First-principles data

Ni₃Mo (space group R3̄m, no. 166) was studied in r²SCAN, where its volume equals 12.0 Å³ per atom. In experiments on Ni3Mo (Pmmn), the volume is 11.90 Å³/atom (diffraction). Within BEEF-vdW, MgCa (space group Pm3̄m, no. 221) is found to have a volume of 31.6 Å³ per atom. CoHf₄P (space group I422, no. 97) was studied in GGA-PBEsol, where its volume equals 17.2 Å³ per atom. Al₂PAs (space group R3m, no. 160) (under biaxial strain of +0.75% in the (0001) plane) was studied in SCAN, where its volume equals 21.9 Å³ per atom. Zr₂N₂O (space group C2/m, no. 12) was studied in AM05, where its volume equals 13.8 Å³ per atom. AlGaSc₂N₄ (space group I4̄, no. 82) was studied in MACE-MPA-0 (machine-learned potential), where its volume equals 12.8 Å³ per atom. Within rSCAN, ScCuSi (space group P63/mmc) (+1.6% biaxial strain in the (0001) plane) is found to have a volume of 16.1 Å³ per atom. Within r²SCAN, Ag₄CaBaSi₄ (space group Cmmm, no. 65) is found to have a volume of 20.5 Å³ per atom. Within PET-MAD-S 1.6 (machine-learned potential), GaIn₂NaI₄ (space group P2/m, no. 10) (ε_[001] = -0.75%, uniaxial) is found to have a volume of 38.1 Å³ per atom. Zn₃Cd₃O₂Te₄ (space group Cm, no. 8) was studied in MACE-MPA-0 (machine-learned potential), where its volume equals 26.6 Å³ per atom. Within MACE-MPA-0 (machine-learned potential), CdBeSSe (space group P3m1) is found to have a volume of 21.7 Å³ per atom. Pb₂BaF₆ (space group Immm, no. 71) was studied in SevenNet-0 (machine-learned potential), where its volume equals 18.8 Å³ per atom. Ga₂InN₂Sb (space group Imm2, no. 44) was studied in r²SCAN, where its volume equals 19.2 Å³ per atom. Sn₅Ni₄Ge₃ (space group P4̄3m, no. 215) (ε_[001] = +2.4%, uniaxial) was studied in rMS-RPBEl, where its volume equals 18.6 Å³ per atom. Within GGA-PBEsol, AgNaY₂Sr₂Se₆ (space group Amm2, no. 38) is found to have a volume of 25.2 Å³ per atom. Within vdW-DF3-opt2, CaAu3Ga2 (space group Cmmm) is found to have a volume of 19.5 Å³ per atom. SrEuIr4Ge4 (space group Cmmm) was studied in GGA-PBEsol, where its volume equals 18.2 Å³ per atom. Within GGA-PBEsol, LiMgLaPd2 (space group I-4m2) is found to have a volume of 19.8 Å³ per atom. Within r²SCAN, GaCuSe₂ (space group P4₂/m, no. 84) is found to have a volume of 27.5 Å³ per atom. Measurements on GaCuSe2 (I-42d) find a volume of 21.76 Å³/atom (293 K, diffraction). Within HSE03, TaLuS₄ (space group P2/c, no. 13) is found to have a volume of 21.2 Å³ per atom. Within GGA-PBEsol, Al₃CuPt₂Y₃ (space group P6̄2m, no. 189) is found to have a volume of 19.0 Å³ per atom. SiSn (space group R-3m) was studied in GGA-PBEsol, where its volume equals 26.9 Å³ per atom. Nb₂S₅ (space group C2/c, no. 15) was studied in PET-OMat-S (machine-learned potential), where its volume equals 25.1 Å³ per atom. InB₃PSb₃ (space group Pmm2, no. 25) was studied in HSE, where its volume equals 20.5 Å³ per atom. Within GGA-PBEsol, BaCuP (space group P63/mmc) is found to have a volume of 22.4 Å³ per atom. B₃AlN₂As₂ (space group Cm, no. 8) was studied in HSE, where its volume equals 10.9 Å³ per atom. Within r²SCAN, Mo₃NbTa₂ (space group P4/mmm, no. 123) is found to have a volume of 16.6 Å³ per atom. Within rev-vdW-DF2, Ca₂NI (space group P6₃/mmc, no. 194) (under 0.5 GPa pressure) is found to have a volume of 22.6 Å³ per atom. Within MS2, In₃Ir₂Ta₃ (space group P6̄2m, no. 189) is found to have a volume of 17.9 Å³ per atom. Within PET-OMAD-S (machine-learned potential), AuSn2Sb (space group R-3m) (+3% biaxial strain in the (0001) plane) is found to have a volume of 25.3 Å³ per atom. SrBa₄Te₅ (space group I4/mmm, no. 139) was studied in HSE, where its volume equals 42.5 Å³ per atom. Within GGA-PBEsol, PtBaAs₂ (space group Cmcm, no. 63) is found to have a volume of 22.7 Å³ per atom.